First-principles data

When the (001) orthorhombic barium disilicide surface is calculated with r²SCAN (remark: about 1.1 eV more on a face of like energy), the semi-local DFT electron affinity (EA) is 2.06 eV and the semilocal ionization energy is 3.07 eV. In the lab, BaSi2 (Pnma) shows an electron affinity of 3.2 eV (film).

When the (001) KNa3WO5 surface (C2/m) is calculated with r2SCAN+rVV10, the semi-local DFT electron affinity (EA) is -0.17 eV and the semilocal ionization energy is 4.08 eV.

When the (001) surface of scheelite-type SrMoO4 (I41/a) is calculated with r2SCAN+rVV10, the semi-local DFT electron affinity (EA) is 3.34 eV and the semilocal ionization energy is 7.48 eV.

We ran r2SCAN+rVV10 on the (100) KWSbO6 surface (Ima2) (remark: a learned potential puts a cut that couldn't be used 0.13 J/m² lower) and found that its semi-local DFT electron affinity (EA) is 3.80 eV and its semilocal ionization energy is 7.24 eV.

When the (0001) InSiS3 surface (P-31m) is calculated with r2SCAN+rVV10, the semi-local DFT electron affinity (EA) is 4.86 eV and the semilocal ionization energy is 6.38 eV.

We ran r²SCAN on the (011) weberite-type Y3TaO7 surface (C2221) and found that its semi-local DFT electron affinity (EA) is 2.44 eV and its semilocal ionization energy is 6.57 eV.

We ran r2SCAN+rVV10 on the (001) Cs2Cd2S3 surface (C2/m) and found that its semi-local DFT electron affinity (EA) is 1.26 eV and its semilocal ionization energy is 3.18 eV.

When the (11-20) surface of La10MgTi7O30 (P3) is calculated with r2SCAN+rVV10 (remark: a learned potential puts a cut that couldn't be used 0.13 J/m² lower), the semi-local DFT electron affinity (EA) is 3.62 eV and the semilocal ionization energy is 6.31 eV.

When the (100) surface of diaspore (AlO(OH)) (Pnma) is calculated with r2SCAN+rVV10, the semi-local DFT electron affinity (EA) is 0.35 eV and the semilocal ionization energy is 6.98 eV.

We ran r2SCAN+rVV10 on the (001) zinc arsenate surface (P21/c) (remark: a learned potential puts a cut that couldn't be used 0.13 J/m² lower) and found that its semi-local DFT electron affinity (EA) is 4.38 eV and its semilocal ionization energy is 7.38 eV.

When the (111) silicon diselenide surface (Fdd2) is calculated with r2SCAN+rVV10 (remark: from the mean of two faces 0.5 eV apart), the semi-local DFT electron affinity (EA) is 3.49 eV and the semilocal ionization energy is 6.04 eV.

When the (100) CdZnSe2 surface (P-4m2) is calculated with r2SCAN+rVV10, the semi-local DFT electron affinity (EA) is 4.59 eV and the semilocal ionization energy is 5.89 eV.

When the (100) Ca3V2O7 surface (Cmc21) is calculated with r²SCAN, the semi-local DFT electron affinity (EA) is 2.08 eV and the semilocal ionization energy is 2.26 eV.

When the (11-2) α-BaHf(PO4)2 surface is calculated with r2SCAN+rVV10, the semi-local DFT electron affinity (EA) is 2.34 eV and the semilocal ionization energy is 7.99 eV.

We ran r2SCAN+rVV10 on the (10-10) Mg2Sn3O8 surface (P63mc) (remark: a learned potential puts a cut that couldn't be used 0.48 J/m² lower) and found that its semi-local DFT electron affinity (EA) is 4.72 eV and its semilocal ionization energy is 7.62 eV.

When the (110) K2HgSnSe4 surface (I-42m) is calculated with r2SCAN+rVV10 (remark: about 2.1 eV more on a face of like energy), the semi-local DFT electron affinity (EA) is 1.90 eV and the semilocal ionization energy is 3.83 eV.

When the (011) lithium cyanide surface (Pnma) is calculated with r2SCAN+rVV10 (remark: about 0.3 eV more on a face of like energy), the semi-local DFT electron affinity (EA) is 2.10 eV and the semilocal ionization energy is 7.67 eV.

We ran r2SCAN+rVV10 on the (100) surface of As2Se3 (Pnma) and found that its semi-local DFT electron affinity (EA) is 4.25 eV and its semilocal ionization energy is 5.08 eV.

When the (11-20) HgInPSe surface (R3m) is calculated with r2SCAN+rVV10, the semi-local DFT electron affinity (EA) is 5.16 eV and the semilocal ionization energy is 5.39 eV.

When the (100) Ta3Sb5O15 surface (Pnc2) is calculated with r2SCAN+rVV10 (remark: a learned potential puts a cut that couldn't be used 0.09 J/m² lower; the crystal distorts in a learned potential), the semi-local DFT electron affinity (EA) is 2.58 eV and the semilocal ionization energy is 4.85 eV.

We ran r2SCAN+rVV10 on the (0001) cadmium phosphorus triselenide surface (R-3) and found that its semi-local DFT electron affinity (EA) is 4.32 eV and its semilocal ionization energy is 5.95 eV.

We ran r2SCAN+rVV10 on the (100) cubic perovskite strontium zirconate surface (remark: about 1.3 eV more on a face of like energy; the crystal distorts in a learned potential) and found that its semi-local DFT electron affinity (EA) is 1.00 eV and its semilocal ionization energy is 4.91 eV.

We ran r2SCAN+rVV10 on the (010) surface of Al4CO4 (Cmc21) and found that its semi-local DFT electron affinity (EA) is 3.25 eV and its semilocal ionization energy is 7.51 eV.

We ran r2SCAN+rVV10 on the (110) surface of Ac3AlS6 (Cmc21) (remark: about 0.5 eV less on a face of like energy) and found that its semi-local DFT electron affinity (EA) is 2.74 eV and its semilocal ionization energy is 5.54 eV.